When C4HfNZr7 (R3m) is calculated with PBEsol, the D(E) averaged from about 0.4 eV below to about 0.4 eV above E_F is 0.386 states/eV per atom, the Voigt–Reuss–Hill shear modulus is 103.8 GPa, the isotropic Young's modulus in the Voigt–Reuss–Hill (VRH) scheme is 257.9 GPa, the elastic modulus C11 is 341.7 GPa, the elastic modulus C12 is 93.37 GPa and the elastic modulus C13 is 86.37 GPa.
We ran vdW-DF2 on F2Pd (Fm-3m) and found that its volume per atom is 13.5 Å^3/atom. Experimentally, F2Pd (P42/mnm) has a volume of 13.64 Å³/atom (diffraction).
When C6H6INO (P2_1) (at 0.5 GPa) is calculated with HSE06+D3, the computed minimum direct band gap is 4.588 eV.
When Br2GaI (C2/m) (on the lattice of ScBr2I) is calculated with vdW-DF, the electron effective mass m* is 0.41 m₀.
When C2H8N2 (P2_1/c) is calculated with DD-RSH-CAM, the computed energy gap is 8.21 eV.
We ran EAM (force field) on Ta3Pd (Cmmm) (at 8 GPa) (remark: doubtful: it relaxed to a cell whose proportions differ from the given one's by over 8%) and found that its volume per atom is 16.9 Å^3/atom.
When Cu4MnS5 (I-4) (+1% biaxial strain in the (001) plane) is calculated with r2SCAN (remark: doubtful: the smearing may have much effect on the result), the net magnetization is 0.11 μB per atom.
When Lu2S2Te (P-3m1) is calculated with HSE06, the computed minimum direct band gap is 3.040 eV.
We ran HSE06 on BeCd6S3Te4 (R3m) and found that its lattice parameter a is 4.330 angstrom, its unit cell dimension c is 75.12 angstrom, its ρ is 5.268 g/cm^3, its average nearest-neighbor distance is 2.586 angstrom, its shortest Be nearest-neighbour distance is 2.425 angstrom and its longest Be–X distance (X = first-shell neighbor) is 2.595 angstrom.
When ordered GaP0.6As0.4 (C2) (-3% biaxial strain in the (010) plane, other dimensions held) is calculated with LDA, the computed minimum direct band gap is 1.550 eV. In the lab, GaP0.6As0.4 (alloy, F-43m) shows a smallest direct gap of 2.16 eV (polycrystal, 1e+17 carriers per cm³, 300 K, electroreflectance).
When AsHSr (R3m) is calculated with PBEsol, the orientationally averaged effective hole mass (harmonic average) is 0.229 m₀ and the median photon energy of the optical transitions is 3.607 eV.
We ran PBEsol on Au2Cd3Sc2 (R-3m) (-2.4% biaxial strain in the (0001) plane) and found that its volume per atom is 19.4 Å^3/atom.
We ran HSE06 on CdHg2S5Zn2 (R3m) (on the lattice of CdHg2Zn2Se5) and found that its computed energy gap is 1.01 eV.
We ran HSE06 on anticotunnite Li2O (-1.5% biaxial strain in the (100) plane) and found that its electron effective mass m* is 0.80 m₀.
We ran TM on In2Pt5Sc (I4/mmm) (remark: doubtful: it includes the strain energy of another functional's geometry) and found that its formation energy per atom is -0.71 eV atom⁻¹.
We ran PBEsol on Cs3CuGe4 (Pmmn) and found that its incompressibility is 18 GPa.
When ordered PbS0.2Te0.8 (R-3m) (+0.75% biaxial strain in the (11-20) plane) is calculated with r2SCAN, the volume per atom is 33.4 Å^3/atom.
When Co2MoTi (I4/mmm) (at 5 GPa) is calculated with PET-OMat-S (machine-learned potential), the volume per atom is 12.7 Å^3/atom.
We ran rMS-RPBEl on Zr2TiWN4 (C2/m) and found that its D(E) averaged from about 0.2 eV below to about 0.2 eV above E_F is 0.282 states/eV per atom.
When AgClH2O (Pmma) is calculated with MGGAC, the median photon energy of the optical transitions is 9.841 eV.
When AlSc2Si2 (Immm) is calculated with r2SCAN, the Debye temperature from elastic constants is 594.0 K.
When Hf2InP (P63/mmc) is calculated with SevenNet-0 (machine-learned potential), the incompressibility is 127 GPa.
When NbRe2Se2Te4 (P3m1) is calculated with optPBE-vdW, the formation energy per atom is -0.14 eV atom⁻¹.
We ran rev-vdW-DF2 on BrHIY (P-3m1) and found that its elastic modulus C33 is 31.06 GPa, its elastic modulus C44 is 6.93 GPa and its ν_H is 0.244.
We ran PBEsol on MnRuZn4 (Immm) (remark: not the ground state) and found that its net magnetization is 0.61 μB per atom.
We ran SOGGA11 on N2TeZr2 (Immm) (+3% biaxial strain in the (001) plane, other dimensions held) and found that its onset of the high-absorption region (α ≥ 10/μm) is 2.204 eV, its optical reflectance for 589 nm light is 35.88 %, its refractive index at 589 nm is 3.954, its k at 589 nm is 0.350, its refractive index at 193 nm is 2.043 and its k at 193 nm is 1.662.
When BrOY (P4/nmm) is calculated with SevenNet-0+D3(BJ) (machine-learned potential), the volume per atom is 19.9 Å^3/atom.
When NaRbS2Zn (C2/c) is calculated with HSE06, the lattice parameter a is 8.181 angstrom, the cell length b is 11.74 angstrom, the unit cell dimension c is 6.470 angstrom, the ρ is 3.064 g/cm^3, the average nearest-neighbor distance is 2.636 angstrom and the conventional unit cell angle β is 123.9 degrees.
When Ge4InNi3Y2 (P-4m2) is calculated with MACE-MPA-0 (machine-learned potential), the Voigt–Reuss–Hill shear modulus is 42.17 GPa, the isotropic Young's modulus in the Voigt–Reuss–Hill (VRH) scheme is 111.3 GPa, the elastic modulus C11 is 152.5 GPa, the elastic modulus C12 is 59.46 GPa, the elastic modulus C13 is 82.15 GPa and the elastic modulus C33 is 182.3 GPa.
When Pt2ScZn2 (P4/mmm) is calculated with PBEsol+SOC, the computed energy gap is 0.00 eV.
When Zr4CrN5 (R-3m) (+2.4% uniaxial strain along [0001]) is calculated with PBEsol+DMFT, the largest screened d-shell local moment in the paramagnetic phase is 2.145 μB and the largest instantaneous d-shell magnetic moment is 2.588 μB.
When Rh5Ta (Cmmm) is calculated with MACE-MPA-0 (machine-learned potential), the volume per atom is 14.7 Å^3/atom.